According to HSE06, Mg2(CH2O2N)(BO3) (space group C2) has a calculated direct gap E_g^dir of 6.69 eV. According to HSE06, SnZnRbCs (space group #40) has a calculated direct gap E_g^dir of 1.07 eV and a calculated band gap including spin-orbit coupling of 1.02 eV. According to HSE06, Al2Ga2Mn2Te7Se (space group #6) has a calculated direct gap E_g^dir of 1.22 eV. According to HSE06, FeAsTe (space group P21212) has a calculated direct gap E_g^dir of 1.54 eV. According to HSE06, Fe3CuLiSe4 (space group #215) has a calculated direct gap E_g^dir of 2.57 eV. According to r2SCAN+U, Ni3ZnO4 (space group #160) has a calculated direct gap E_g^dir of 1.24 eV. When CrNdO3 (Pnma) is measured, the optical gap is 3.1 eV (at room temperature, from a Tauc plot of absorption, on a polycrystal). At the r2SCAN+U level, perovskite CrNdO3 (remark: 4f levels left out) shows a calculated direct gap E_g^dir of 3.00 eV. At the HSEsol level, InAgFr2Br6 (space group #225) shows a calculated direct gap E_g^dir of 1.26 eV, a density ρ of 5.79 g/cm3 and an E_hull (compound itself excluded from the hull) of 1 meV per atom. At the r2SCAN+U level, CuNiF6 (space group P-1) shows a calculated direct gap E_g^dir of 0.77 eV. At the r²SCAN level, HfZn3O5 (space group #14) shows a calculated direct gap E_g^dir of 1.51 eV. According to HSEsol, VAg2Cs4PS8 (space group #1) has a calculated direct gap E_g^dir of 2.58 eV, a density ρ of 3.66 g/cm3 and an E_hull (compound itself excluded from the hull) of 12 meV per atom. According to HSE06, Mn6As2Te3 (space group Cmme) has a calculated direct gap E_g^dir of 1.68 eV. According to HSE06+D3, MgGeO2(OH)2 (space group Cm) has a calculated direct gap E_g^dir of 5.62 eV and a density ρ of 4.42 g/cm3. At the r2SCAN+rVV10 level, InBS3 (space group C2/c) shows a calculated direct gap E_g^dir of 1.73 eV. According to r²SCAN, VTaI6 (space group #43) has a calculated direct gap E_g^dir of 0.21 eV. At the r²SCAN level, GeRuO3 (space group #148) shows a calculated direct gap E_g^dir of 0.58 eV.